{"formula": "ordered Hf0.5Ti0.5O2", "sg": "Pc, no. 7", "case": "neutral hafnium-on-titanium antisite defect, 24-atom cell", "xc": "HSEsol", "theoretical widest gap near the Fermi level [eV]": 4.701, "theoretical gap between filled and empty levels [eV]": 4.701, "experiment": "Hf0.5Ti0.5O2 (orthorhombic, Pbcn): optical gap = 3.42 eV (film, as deposited, indirect allowed transition, XPS Hf:Ti 0.48:0.52, optical absorption)"}
{"formula": "cubic BaO3Zr", "sg": "Pm-3m, no. 221", "case": "neutral oxygen vacancy, 40-atom cell", "xc": "HSE", "theoretical widest gap near the Fermi level [eV]": 3.370, "net spin moment of the cell [μB]": 0.000, "largest spin moment on one atom [μB]": 0.000, "experiment": "undoped BaO3Zr (cubic perovskite, Pm-3m): band gap = 5.3 eV"}
{"formula": "AlF5K2", "sg": "P4/mmm, no. 123", "xc": "AM05", "theoretical widest gap near the Fermi level [eV]": 6.740, "theoretical gap between filled and empty levels [eV]": 6.740}
{"formula": "O2Sn", "case": "phosphorus replacing oxygen in a sheet, 7.14% P", "xc": "HSE06@PBE", "theoretical widest gap near the Fermi level [eV]": 1.649, "theoretical gap between filled and empty levels [eV]": 1.280, "net spin moment of the cell [μB]": 1, "largest spin moment on one atom [μB]": 0.253}
{"formula": "ordered AlSe0.5S0.5", "sg": "R3m, no. 160", "xc": "PBE+D3(BJ)", "theoretical widest gap near the Fermi level [eV]": 1.244, "theoretical gap between filled and empty levels [eV]": 1.244}
{"formula": "Sr3SeTe2", "sg": "P-6m2", "case": "neutral Sr vacancy (next to 3 Se and 3 Te), 24-atom cell", "xc": "HSE03", "remark": "doubtful: the moment doesn't fit the electron count, so bands are partly filled on this k-mesh", "theoretical widest gap near the Fermi level [eV]": 2.360, "theoretical gap between filled and empty levels [eV]": 0.000, "net spin moment of the cell [μB]": 0.998, "largest spin moment on one atom [μB]": 0.233}
{"formula": "HfO8Ti2Zr", "sg": "Pm, no. 6", "case": "neutral oxygen vacancy (site 3 of 8), 24-atom cell", "xc": "r²SCAN", "theoretical widest gap near the Fermi level [eV]": 2.891, "theoretical gap between filled and empty levels [eV]": 0.716}
{"formula": "CuPt-ordered Ga2PAs", "sg": "R3m", "case": "neutral Ga vacancy (next to 3 As and 1 P), 28-atom cell", "xc": "PW91", "remark": "doubtful: the moment doesn't fit the electron count, so bands are partly filled on this k-mesh", "theoretical widest gap near the Fermi level [eV]": 0.617, "theoretical gap between filled and empty levels [eV]": 0.000, "experiment": "undoped Ga2PAs (alloy, F-43m): band gap = 2.0 eV (300 K)"}
{"formula": "I6LiNaO16", "sg": "P-4, no. 81", "case": "neutral oxygen vacancy (site 2 of 4), 24-atom cell", "xc": "PW91", "theoretical widest gap near the Fermi level [eV]": 1.608, "theoretical gap between filled and empty levels [eV]": 1.608}
{"formula": "Ba2O6SnTi", "sg": "Amm2, no. 38", "xc": "GGA-PBEsol", "theoretical widest gap near the Fermi level [eV]": 2.124, "theoretical gap between filled and empty levels [eV]": 2.124}
{"formula": "chalcopyrite InLiTe2", "case": "nickel replacing lithium, 1 in 8", "xc": "PBEsol0", "remark": "doubtful", "theoretical widest gap near the Fermi level [eV]": 2.283, "theoretical gap between filled and empty levels [eV]": 2.283, "experiment": "undoped InLiTe2 (chalcopyrite, I-42d): band gap = 1.46 eV"}
{"formula": "AgAlTe2", "sg": "I-42d", "case": "Sn substituting for Al, 25% Sn", "xc": "vdW-DF", "theoretical widest gap near the Fermi level [eV]": 0.314, "theoretical gap between filled and empty levels [eV]": 0.000, "experiment": "undoped AgAlTe2 (I-42d): band gap = 2.3 eV"}
{"formula": "Cd3S2Se", "sg": "P3m1, no. 156", "xc": "HSE06@PBE", "theoretical widest gap near the Fermi level [eV]": 1.643, "theoretical gap between filled and empty levels [eV]": 1.643}
{"formula": "CaI2", "sg": "Pnnm", "case": "neutral H interstitial, 24-atom cell", "xc": "r2SCAN+rVV10", "theoretical widest gap near the Fermi level [eV]": 1.772, "theoretical gap between filled and empty levels [eV]": 1.772, "experiment": "undoped CaI2 (P-3m1): band gap = 6.0 eV"}
{"formula": "AlGa3In2N6", "sg": "Cm, no. 8", "xc": "HSE06@PBE", "theoretical widest gap near the Fermi level [eV]": 2.067, "theoretical gap between filled and empty levels [eV]": 2.067}
{"formula": "Li2NiO8W2", "sg": "P-1, no. 2", "xc": "HSE", "theoretical widest gap near the Fermi level [eV]": 3.954, "theoretical gap between filled and empty levels [eV]": 3.954, "largest spin moment on one atom [μB]": 1.744, "experiment": "ordered moment = 1.8 μB (triclinic, for Ni, 1.5 K, neutron powder diffraction)"}
{"formula": "CaF2", "sg": "Pnma", "case": "neutral O interstitial, 24-atom cell", "xc": "HSE06@PBE", "theoretical widest gap near the Fermi level [eV]": 6.761, "theoretical gap between filled and empty levels [eV]": 6.761, "experiment": "undoped CaF2 (Fm-3m): band gap = 12.0 eV (298 K)"}
{"formula": "GaSe", "case": "free-standing 2D crystal", "xc": "GGA-PBEsol", "theoretical widest gap near the Fermi level [eV]": 1.876, "theoretical gap between filled and empty levels [eV]": 1.876}
{"formula": "m-O2Zr", "case": "tantalum replacing zirconium, 12.5% Ta", "xc": "r²SCAN", "theoretical widest gap near the Fermi level [eV]": 3.937, "theoretical gap between filled and empty levels [eV]": 0.000, "experiment": "undoped O2Zr (P21/c): band gap = 5.5 eV"}
{"formula": "InAl3O6", "sg": "R3", "case": "neutral Al vacancy (site 1 of 3), 40-atom cell", "xc": "PBE0", "theoretical widest gap near the Fermi level [eV]": 3.286, "theoretical gap between filled and empty levels [eV]": 1.422, "net spin moment of the cell [μB]": 3, "largest spin moment on one atom [μB]": 0.535}
{"formula": "CdIn2S4", "sg": "Ama2", "case": "Ge substituting for In (site 1 of 2), 1 in 8", "xc": "rev-vdW-DF2", "remark": "doubtful", "theoretical widest gap near the Fermi level [eV]": 0.460, "experiment": "undoped CdIn2S4 (spinel, Fd-3m): band gap = 2.3 eV"}
{"formula": "ordered In0.4Al0.6As", "sg": "Cm, no. 8", "xc": "HSE06@PBE", "theoretical widest gap near the Fermi level [eV]": 1.443, "theoretical gap between filled and empty levels [eV]": 1.443}
{"formula": "Al2GaLuO6", "sg": "R3, no. 146", "case": "neutral aluminum-on-gallium antisite defect, 40-atom cell", "xc": "r²SCAN", "theoretical widest gap near the Fermi level [eV]": 5.161, "theoretical gap between filled and empty levels [eV]": 5.161}
{"formula": "α-NaFeO2-type HfN2Sr", "case": "neutral strontium self-interstitial, 28-atom cell", "xc": "RPBE", "theoretical widest gap near the Fermi level [eV]": 0.655, "theoretical gap between filled and empty levels [eV]": 0.000}
{"formula": "Pb2S2SeSn", "sg": "P3m1, no. 156", "case": "neutral lead vacancy (next to 3 S and 3 Se), 24-atom cell", "xc": "HSE06@PBE", "theoretical widest gap near the Fermi level [eV]": 0.756, "theoretical gap between filled and empty levels [eV]": 0.756}
{"formula": "Na2O2Pb", "sg": "P212121, no. 19", "xc": "PBEsol0", "theoretical widest gap near the Fermi level [eV]": 3.805, "theoretical gap between filled and empty levels [eV]": 3.805}
{"formula": "AlSb", "sg": "F-43m", "xc": "PBEsol+D3(BJ)", "theoretical widest gap near the Fermi level [eV]": 1.093, "theoretical gap between filled and empty levels [eV]": 1.093, "experiment": "band gap = 1.58 eV (zincblende, 300 K)"}
{"formula": "O4ScTa", "sg": "Pnc2, no. 30", "xc": "r2SCAN+D3(BJ)-ATM", "theoretical widest gap near the Fermi level [eV]": 4.154, "theoretical gap between filled and empty levels [eV]": 4.154}
{"formula": "wurtzite AlP", "case": "neutral aluminum-on-phosphorus antisite defect, 36-atom cell", "xc": "B3LYP", "remark": "doubtful", "theoretical widest gap near the Fermi level [eV]": 1.433, "theoretical gap between filled and empty levels [eV]": 1.433, "experiment": "undoped AlP (phase not stated): band gap = 2.45 eV (approximate)"}
{"formula": "HfSSe", "sg": "P3m1", "case": "P substituting for Se (site 1 of 3), 1 in 12", "xc": "PBE0", "theoretical widest gap near the Fermi level [eV]": 0.642, "theoretical gap between filled and empty levels [eV]": 0.000}
{"formula": "willemite-II N4Si3", "case": "neutral silicon vacancy, 28-atom cell", "xc": "GGA-PBE", "theoretical widest gap near the Fermi level [eV]": 3.298, "theoretical gap between filled and empty levels [eV]": 0.000, "experiment": "undoped N4Si3 (amorphous): band gap = 5.0 eV (approximate value)"}
{"formula": "Ga2InSe3", "case": "germanium replacing indium (site 2 of 2) in a sheet, 16.7% Ge", "xc": "HSE", "remark": "doubtful: the k-mesh, or the interpolation on it, may be too coarse", "theoretical widest gap near the Fermi level [eV]": 1.842, "net spin moment of the cell [μB]": 1, "largest spin moment on one atom [μB]": 0.131}